Benchmark for Cs3SbSe3 (P213)

Volume: calculated: r2SCAN+rVV10 41.85 Å³/atom; HSEsol 42 Å³/atom; PBEsol 41.73 Å³/atom | lab: 42.44 Å³/atom (diffraction)